Simulation summary

With LDA, we obtain for Cd4Sn2SeTe5 (space group #156) a V/N of 27 A^3/atom. With EAM (force field), we obtain for PtAg (space group #166) (-0.5% biaxial strain in the (0001) plane) a V/N of 16 A^3/atom. Calculations on 27R-SiC (space group R3m) with CHGNet 0.3.0 (machine-learned potential) yield a V/N of 10 A^3/atom. When it is measured, the volume is 10.34 Å³/atom (27-layer polytype, diffraction). Calculations on MoPd8 (space group #139) (+0.75% biaxial strain in the (001) plane) with HSE06 yield a V/N of 15 A^3/atom.